[DFT (PBE)] BaTaN₂ [R-3m, rhombohedral]: calculated VBM–CBM gap = 0.0 eV
[HSE06 hybrid DFT] β-HfNI: calculated VBM–CBM gap = 1.8 eV
[DFT-LDA] Co₂Ni₃IrP₃ [Amm2, orthorhombic]: calculated VBM–CBM gap = 0.0 eV
[r2SCAN meta-GGA] PtIn [Immm, orthorhombic]: calculated VBM–CBM gap = 0.0 eV
[HSE06 hybrid DFT] CsNiRu₂As₃ [Immm, orthorhombic]: calculated VBM–CBM gap = 0.0 eV
[HSE06+D3] Cu₃TaTe₂Se₂ [P3m1, trigonal]: calculated VBM–CBM gap = 0.0 eV
[r2SCAN meta-GGA] LaNi₂Ge₂ [I4/mmm, tetragonal]: calculated VBM–CBM gap = 0.0 eV; vs lab value: band gap = 0 eV (a metal, no gap)
[HSE06 hybrid DFT] ScGaS₃ [P-3m1, trigonal]: calculated VBM–CBM gap = 1.9 eV
[r2SCAN meta-GGA] Li2Mo5Ni12 [Immm]: calculated VBM–CBM gap = 0.0 eV
[r2SCAN meta-GGA] LiMgHfPd [F-43m, cubic]: calculated VBM–CBM gap = 0.0 eV
[HSE06 hybrid DFT] ThZrIr2Sb2 [I-42d]: calculated VBM–CBM gap = 1.7 eV
[HSE06 hybrid DFT] PtSeS [P3m1, trigonal]: calculated VBM–CBM gap = 0.7 eV